Benchmark for BiSCl (Pnma)

Formation energy
- calculated, GGA-PBE: -0.68 eV/atom
- calculated, r2SCAN+rVV10: -0.822 eV/atom
- calculated, optB86b-vdW: -0.768 eV/atom
- calculated, r²SCAN: -0.779 eV/atom
- measured: -207.5 kJ/mol, or -0.7169 eV/atom (formation enthalpy, powder, 298 K, decomposition pressure measurements)
- measured: -208 kJ/mol, or -0.717 eV per atom (formation enthalpy, give or take 0.023, at 298 K, from decomposition pressures)

Volume
- calculated, r²SCAN: 27.2 Å³/atom
- calculated, r2SCAN+rVV10: 26.82 Å³/atom
- calculated, optB86b-vdW: 26.81 Å³/atom
- calculated, GGA-PBE: 29.96 Å³/atom
- measured: 25.33 Å³/atom (diffraction)
- measured: 25.79 Å³/atom (diffraction)

Density
- calculated, optB86b-vdW: 5.71 g/cm³
- calculated, r2SCAN+rVV10: 5.71 g/cm³
- calculated, r²SCAN: 5.62 g/cm³
- calculated, GGA-PBE: 5.11 g/cm³
- measured: 6.04 g/cm³ (298 K, X-ray)

Band gap
- calculated, r²SCAN: 2.26 eV
- calculated, HSE: 2.68 eV
- calculated, DD-r2SCANH with spin-orbit coupling: 2.08 eV
- calculated, DD-RSH-CAM with spin-orbit coupling: 2.11 eV
- calculated, r2SCAN+rVV10: 2.15 eV
- calculated, optB86b-vdW: 1.86 eV
- calculated, GGA-PBE: 1.86 eV
- measured: 1.89 eV (SbSI type)
- measured: 1.9 eV (powder)